DFT results

## MnCs₆O₄ (P6₃mc)
PBE+U results
lattice parameter a: 10.27 angstrom
lattice parameter c: 7.052 angstrom

## CuCoLa₂Sb₄ (P-4m2), +0.75% equibiaxial strain in (001)
PBEsol results
lattice parameter a: 4.418 angstrom
lattice parameter c: 9.821 angstrom
density: 7.688 g cm⁻³
mean NN distance: 2.877 angstrom
minimum distance from La to its nearest neighbors: 3.233 angstrom
largest La–ligand distance in the first coordination shell: 3.685 angstrom

## MgCa₃LiB₃N₆ (R-3m), +3.6% equibiaxial strain in (0001)
r2SCAN results
lattice parameter a: 10.38 angstrom
lattice parameter c: 5.674 angstrom
density: 2.521 g cm⁻³
mean NN distance: 1.733 angstrom
minimum distance from N to its nearest neighbors: 1.336 angstrom
largest N–ligand distance in the first coordination shell: 1.336 angstrom

## NiPtSi₂ (Pmc2₁), +0.8% equibiaxial strain in (010)
PBE results
lattice parameter a: 3.528 angstrom
b-axis length: 11.62 angstrom
lattice parameter c: 5.445 angstrom
density: 9.226 g cm⁻³
mean NN distance: 2.360 angstrom
minimum distance from Ni to its nearest neighbors: 2.333 angstrom

## Fe₄NdP₄ (I4/m)
PBE results
lattice parameter a: 7.658 angstrom
lattice parameter c: 4.290 angstrom

## IrTiO₄ (Cmmm), uniaxially strained by +1% along [001]
PBEsol results
lattice parameter a: 6.387 angstrom
b-axis length: 6.415 angstrom
lattice parameter c: 3.089 angstrom
density: 7.981 g cm⁻³
mean NN distance: 1.968 angstrom
minimum distance from Ti to its nearest neighbors: 1.971 angstrom

## RuFeCr₂N (P4/mmm)
PBEsol results
lattice parameter a: 3.767 angstrom
lattice parameter c: 3.659 angstrom
density: 8.793 g cm⁻³
mean NN distance: 2.010 angstrom
minimum distance from N to its nearest neighbors: 1.830 angstrom
largest N–ligand distance in the first coordination shell: 1.883 angstrom

## HInO₂ (Pmn2₁), under 10 GPa
PBE results
lattice parameter a: 3.258 angstrom
b-axis length: 4.500 angstrom
density: 6.385 g cm⁻³
mean NN distance: 1.421 angstrom
average distance from the In site to its 6 nearest neighbors: 2.167 angstrom
lab value: HInO2 (Pmn21): a = 3.27, b = 4.56, c = 5.26 Å (diffraction, on the paper's own axes); HInO2 (Pmn21) at ambient pressure: density 6.25 g/cm³ (X-ray density)

## Ni₂PtCoSi₄ (Pm), +1% equibiaxial strain in (010)
PBE results
lattice parameter a: 5.306 angstrom
b-axis length: 3.331 angstrom
lattice parameter c: 11.75 angstrom
density: 7.735 g cm⁻³
mean NN distance: 2.312 angstrom
minimum distance from Co to its nearest neighbors: 2.275 angstrom

## AgInO (Cmme), under 9 GPa
PBEsol results
lattice parameter a: 6.958 angstrom
b-axis length: 8.622 angstrom
lattice parameter c: 3.159 angstrom
density: 8.366 g cm⁻³
mean NN distance: 2.131 angstrom
average distance from the Ag site to its 2 nearest neighbors: 2.101 angstrom

## CdEuO₂ (P6₃22)
PBE+U results
lattice parameter a: 6.421 angstrom
lattice parameter c: 12.56 angstrom

## NbTiHfN₃ (P3m1), -1.6% equibiaxial strain in (0001)
PBE results
lattice parameter a: 3.074 angstrom
lattice parameter c: 7.728 angstrom
density: 9.484 g cm⁻³
mean NN distance: 2.173 angstrom
minimum distance from N to its nearest neighbors: 2.117 angstrom
largest N–ligand distance in the first coordination shell: 2.230 angstrom